Calculated properties

PET-OMat-S (machine-learned potential) run on Lu₂Ti₂O₇ in C2/m, +3% [001] uniaxial strain, lateral dimensions fixed finished: strain energy per atom = 7.531 meV atom⁻¹, uniaxial stress σ (positive in tension) = 5.538 GPa
PET-OMAD-S (machine-learned potential) run on RbIrS₂ in R3m finished: lowest Γ-point phonon frequency excluding acoustic modes (imaginary reported as negative) = 78.19 cm-1, Tr(κ_L)/3 at 300 K = 11.94 W m-1 K-1, in-plane (⊥ c) lattice thermal conductivity at 300 K = 16.47 W m-1 K-1, lattice thermal conductivity in the c direction at 300 K = 2.891 W m-1 K-1, average lattice thermal conductivity of the isotopically pure crystal at 300 K = 12.25 W m-1 K-1
r2SCAN run on MgY4Se7 in Cm finished: hole effective mass (harmonic mean over directions) = 0.523 m_e, Voigt–Reuss–Hill shear modulus = 31.25 GPa, Hill-averaged Young's modulus = 80.86 GPa, Poisson's ratio (Hill) = 0.294, longitudinal sound speed in the polycrystalline material = 4.572 km/s, shear sound speed (polycrystalline) = 2.471 km/s
PBEsol+DMFT run on Mn₂FeCo₃Si₆ in C2/m finished: largest long-lived d-shell local moment in the paramagnetic state = 0.239 μ_B, largest instantaneous d-electron local moment = 1.719 μ_B, quasiparticle mass enhancement 1/Z = 1.298
r²SCAN+rVV10 run on Fe₃Ge in Fm3̄m finished: density of states within about 0.2 eV of the Fermi energy = 0.758 states/eV per atom, ⟨v_F⟩ = 3.704 10⁵ m/s, spin polarisation in the vicinity of the Fermi level = -49.21 %, maximum spin magnetic moment on a single atom = 2.694 μ_B [measured: Fe3Ge (Pm-3m): ordered moment = 2.2 μB (for Fe, by magnetisation measurements)]
AM05 run on CsK2AsO4 in I-42m finished: mean electronic dielectric constant ε_∞ = 2.650, zero-frequency electronic refractive index (directional average) = 1.628, n_e − n_o = -0.001
r2SCAN run on MnIn in P6/mmm, under uniaxial strain of -2% in the [112̄0] direction (remark: without LO-TO splitting) finished: top zone-centre optical mode = 264 cm-1
PBEsol run on Ca₂SnSiAs₄ in I4̄ finished: average electron effective mass = 0.53 m_e
HSE06+D3 run on InAlCl₆ in C2, (001) in-plane biaxial strain of +0.5% finished: cell length a = 6.256 Å, unit cell dimension b = 10.83 Å, c = 6.383 Å, density = 2.875 g cm⁻³, mean nearest-neighbour distance = 2.356 Å, minimum distance from Cl to its nearest neighbors = 2.328 Å
optB88-vdW run on FeIr₃ in P2/m finished: computed band-gap energy = 0.00 eV
HSE06 run on BeZn₃STe₃ in R3m finished: computed lowest direct band-gap energy E_dir = 2.272 eV
PBEsol run on Ba₃Sc₂Cu₂O₅S₂ in I4/mmm, under uniaxial strain of -0.75% in the [001] direction (remark: without LO-TO splitting) finished: top zone-centre optical mode = 714 cm-1
r2SCAN run on BaAgSn in P4/nmm finished: V/N = 31.8 Å3/atom
HSE06 run on Co₃NiGa₄Ge₄ in I4̄2m (remark: not the ground state) finished: V/N = 14.4 Å3/atom
r2SCAN run on Pb₃Zr₂HfO₉ in P3m1 finished: hole effective mass (harmonic mean over directions) = 0.904 m_e
TPSS run on Cd₅S₃Se₂ in I4̄m2, under uniaxial strain of -1% in the [001] direction finished: computed lowest direct band-gap energy E_dir = 1.004 eV
HSE06 run on Li4ZrS4 in I-42m finished: computed band-gap energy = 3.92 eV
r2SCAN run on CSi₃ in P6̄m2 finished: lowest Γ-point phonon frequency excluding acoustic modes (imaginary reported as negative) = 92.99 cm-1
r2SCAN run on LuTiAl₆ in P4/mmm finished: V/N = 16.7 Å3/atom
PET-MAD-S 1.6 (machine-learned potential) run on CaAuN in P4₂/mmc finished: formation energy from the elements = -0.52 eV per atom
LDA run on HgTe in F4̄3m finished: computed band-gap energy = 0.00 eV [measured: band gap = 0.0 eV (zincblende, 298 K, zero-gap, direct)]
PBEsol+D3(BJ) run on Rb₄HgP₂ in R3̄m finished: computed lowest direct band-gap energy E_dir = 1.164 eV
rVV10 run on BaCa₂I₆ in R3̄m finished: average electron effective mass = 0.91 m_e
r2SCAN run on In₂Al₂P₃As in P4̄m2 finished: cell length a = 4.052 Å, c = 11.49 Å, density = 3.972 g cm⁻³, mean nearest-neighbour distance = 2.461 Å